r2SCAN+rVV10 run on monoclinic rubidium perchlorate in P2₁/m finished: V/N = 16.1 Å3/atom; vs experiment: RbClO4 (Pnma): volume 16.82 Å³/atom (diffraction)
r2SCAN+rVV10 run on monoclinic Nb₂Al₃Gd₄TlO₁₆ in P2₁/c finished: V/N = 11.9 Å3/atom
r2SCANh run on monoclinic ZrCa₁₁C₂₄ in C2/m finished: V/N = 15.7 Å3/atom
r2SCAN run on trigonal Mg₂Sc₆B₈F in P3̄m1 finished: V/N = 12.7 Å3/atom
r2SCAN+rVV10 run on rhombohedral N₂OC₂F₃₃P₅ in R3m finished: V/N = 13.5 Å3/atom
PBEsol run on YTaNb26V26C54 in P-3m1 finished: V/N = 10.0 Å3/atom
r2SCAN run on monoclinic rubidium indium selenide in C2/c finished: V/N = 34.1 Å3/atom; vs experiment: volume 32.77 Å³/atom (diffraction)
r2SCAN run on Ge3SiO8 in P-4 finished: V/N = 15.6 Å3/atom
r2SCAN run on rhombohedral Pt₄GeAs₇ in R3 finished: V/N = 18.2 Å3/atom
r2SCAN run on trigonal BeMg₁₁B₁₈O₃₉ in P3m1 finished: V/N = 8.9 Å3/atom
r2SCAN run on CaLaSi2 in Pmmn finished: V/N = 24.8 Å3/atom
r2SCAN run on La4Nb6O19 in I222 finished: V/N = 13.1 Å3/atom
r2SCAN run on Mn5Si3-type Y₅Si₃ finished: V/N = 24.8 Å3/atom
r2SCAN run on monoclinic Nb₉Se₂S₂ in C2/m finished: V/N = 19.2 Å3/atom
r2SCAN run on Ge11Ir5O32 in Pmm2 finished: V/N = 9.8 Å3/atom
r2SCAN run on tetragonal W₁₀Ge₁₀Si₉ in I4/mmm finished: V/N = 15.0 Å3/atom
r2SCAN run on rhombohedral Al₇Ga₂ in R3̄m finished: V/N = 16.4 Å3/atom
r2SCAN+rVV10 run on orthorhombic Co₂NS₄ in Pca2₁ finished: V/N = 14.4 Å3/atom
HSE06 run on Zn3O2F2 in F-43m finished: V/N = 11.7 Å3/atom
HSE06 run on hexagonal aluminium monoselenide in P6₃/mmc finished: V/N = 27.7 Å3/atom
r2SCAN run on ScIn2GaN4 in Pmn21 finished: V/N = 14.1 Å3/atom
r2SCAN run on triclinic Mo₃TaHfY₂₃O₄₈ in P1 finished: V/N = 13.4 Å3/atom
r2SCAN+U run on CrGeSbO6 in P42nm finished: V/N = 10.3 Å3/atom
r2SCAN+rVV10 run on tetragonal AuCs₅Se₂ in I4/mcm finished: V/N = 40.4 Å3/atom
r2SCAN run on tetragonal Ti₆Ba₄CO₁₃ in I4/mmm finished: V/N = 12.8 Å3/atom
HSE06 run on triclinic Hf₁₆PdZn₁₅O₄₈ in P1 finished: V/N = 11.7 Å3/atom
r2SCAN run on trigonal HgHfSc₃B₇ in P3̄1m finished: V/N = 11.4 Å3/atom
r2SCAN run on tetragonal InHo₂Ge₂ in P4/mbm finished: V/N = 22.3 Å3/atom; vs experiment: volume 21.81 Å³/atom (120 K, diffraction)
r2SCAN run on orthorhombic SnGe₂O₄ in Pbam finished: V/N = 13.8 Å3/atom
r2SCAN+rVV10 run on orthorhombic Nb₉Cs₃Sb₇ in Pmm2 finished: V/N = 30.1 Å3/atom
r2SCAN run on monoclinic Ta₅TiC₂N in Cm finished: V/N = 13.5 Å3/atom
HSE06 run on scheelite-type strontium tungsten oxide finished: V/N = 14.8 Å3/atom